Al3InP3As [Cm] by HSE06 hybrid DFT => computed band gap 2.17 eV
Sn2BeMgAs4 [I-4], (100) facet, 14.4 Å thin film by HSE06 hybrid DFT => computed band gap 1.40 eV
CaBaC2O6 [P21/m], (010) facet, 5.2 Å thin film by HISS => computed band gap 6.31 eV
Al6Ir5 [Immm], (001) facet, 12.7 Å thin film by HSE06 hybrid DFT => computed band gap 0.00 eV
NiTa4P [P4/mcc] by HSE06 hybrid DFT => computed band gap 0.00 eV
ZrAgAl [Cmcm] by WC => computed band gap 0.00 eV
LuLiSTe [P3m1], (11-20) facet, 6.1 Å thin film by AM05 => computed band gap 1.69 eV
Al8Mo2Nb, film with its surfaces parallel to the (100) planes, film thickness ~14 Å, plane indexed on the ordered lattice by HSE06 hybrid DFT => computed band gap 0.00 eV
SrPdSe2 [Cmcm] by B1WC => computed band gap 1.19 eV
NbPt2 [I4/mmm] by HISS => computed band gap 0.00 eV
Pt8Rh [I4/mmm] by HSE06 hybrid DFT => computed band gap 0.00 eV
PtCo3Pd4Fe [Cm] by HSE06 hybrid DFT => computed band gap 0.00 eV
La4HF3Cl8 [Imm2] by HSE06+D3 => computed band gap 5.50 eV
Ni3Pd2PtFe4 [P4mm] by HSE06 hybrid DFT => computed band gap 0.00 eV
ZnNiBe6 [R-3m], (11-20) facet, 9.2 Å thin film by HSE12 => computed band gap 0.00 eV
NiCu2Zn3 [P4/mmm], (110) surface, 3.7 Å film by r2SCAN meta-GGA => computed band gap 0.00 eV
ordered CdSe0.5Te0.5 [I-42d] by N12-SX => computed band gap 1.41 eV
Zn2HgO3 [Fdd2], (010) facet, 10.2 Å thin film by r²SCAN+SOC => computed band gap 0.75 eV
ZrNiSi [Imm2], (100) surface, 9.8 Å film by HSE06 hybrid DFT => computed band gap 0.00 eV
PbPo (lead polonide) [Fm-3m] by TASK => computed band gap 1.22 eV
CdBa2TeO6 [Fm-3m], (110) facet, 11.8 Å thin film by HISS+SOC => computed band gap 3.41 eV; vs experimental value: bulk CdBa2TeO6 (I4/m): band gap 3.3 eV (powder, diffuse reflectance)
Tb3Tl2RbS6 [C2/m] by HSE06 hybrid DFT => computed band gap 2.35 eV
Sr2BiF2 [I4/mmm], (101) surface, 11.6 Å film by HSE06 hybrid DFT => computed band gap 0.00 eV
YCo2Ge2 [I4/mmm] by r2SCAN meta-GGA => computed band gap 0.00 eV
Ti2Ge [I4/mmm], (001) facet, 7.1 Å thin film by HISS => computed band gap 0.00 eV
GaBa2Se [Cmcm], (001) facet, 9.0 Å thin film by r2SCAN meta-GGA => computed band gap 0.00 eV
ordered Sn0.25Ge0.75 [R3m], (11-20) facet, hydrogen-terminated film, 8.3 Å thick by DFT (PBEsol) => computed band gap 0.73 eV
Ir3Si [I4/mcm], (101) facet, 8.7 Å thin film by r2SCAN meta-GGA => computed band gap 0.00 eV
BiCdCsBr6 [P312], (11-20) facet, 14.5 Å thin film by r2SCAN meta-GGA => computed band gap 3.41 eV
ordered Sn0.5Si0.5Pb2 [Cm] by HSE06 hybrid DFT => computed band gap 0.00 eV
MoW6Ta5 [Immm], (001) facet, 6.8 Å thin film by r2SCAN meta-GGA => computed band gap 0.00 eV
NbCs2SeCl5 [I4mm] by DFT (PBEsol) => computed band gap 1.52 eV